OsPt4 [R-3m]
functional: DFT-PBEsol
electronic DOS in a window of about ±0.4 eV centered on the Fermi energy: 1.132 states/eV per atom

Sc2S2Se(100) [I-4m2], 7.5 Å thin film
functional: DFT (LDA)
ionization potential (IP): 5.85 eV

rock salt stannous telluride(001) [Fm-3m], 12.6 Å thin film
functional: DFT-r2SCAN
surface energy σ: 0.18 J m-2

InSe (indium(II) selenide) [Pnnm]
functional: DFT-PBE
a: 4.943 Å
unit cell dimension b: 11.12 Å
length of lattice vector c: 4.186 Å
density ρ: 5.595 g/cc
average nearest-neighbor distance: 2.675 Å
average bond length from Se to its 3 closest atoms: 2.704 Å
experimental value: InSe (phase not stated): density 5.55 g/cm³

RbKRhF6 [F-43m]
functional: DFT-PBEsol
remark: doubtful
electronic DOS in a window of about ±0.4 eV centered on the Fermi energy: 0.466 states/eV per atom
spin polarization ratio near the Fermi energy: -75.73 %

NbW2MoSe8 [Pmm2], Fe substituting for W (site 2 of 2), 1 in 4
functional: PBE+D3(BJ)
remark: doubtful
a: 3.295 Å
unit cell dimension b: 12.72 Å
length of lattice vector c: 5.699 Å
mean distance between the dopant and its 6 nearest neighbours: 2.451 Å
change in average atomic volume: -0.842 %

Cd (elemental cadmium), film with its surfaces parallel to the (111) planes, approximately 13 Å thick, with Sb on the outermost Cd sites
functional: DFT-PBE
remark: doubtful
electron work function: 4.28 eV

ordered Si0.5Ge0.25Sn0.25 [R3m], neutral Sn vacancy (V(Sn)), 28-atom simulation cell
functional: DFT-PBEsol
average outward displacement of the defect's nearest neighbors: -0.558 Å
maximum displacement of a host atom from its unrelaxed position: 0.735 Å

ordered Hf0.5Zr0.5C [P4/mmm]
functional: PW91
remark: doubtful: it includes the strain energy of another functional's geometry
E_f: -1.03 eV/atom

rhombohedral Sb2Se3 [R-3m]
functional: SevenNet-0+D3(BJ) (machine-learned potential)
mean atomic volume: 26.3 A^3/atom
experimental value: Sb2Se3 (Pnma): volume 27.09 Å³/atom (diffraction)

Ni3Sn-type Mg0.75Cd0.25(0001), 12.7 Å thin film
functional: revPBE+D3(BJ)
remark: doubtful: it includes the strain energy of another functional's geometry
surface energy σ: 0.93 J m-2

GaAlSb2 [C2/m], neutral Ga-on-Sb antisite, 32-atom cell
functional: DFT-r2SCAN
average outward displacement of the defect's nearest neighbors: -0.169 Å
maximum displacement of a host atom from its unrelaxed position: 0.327 Å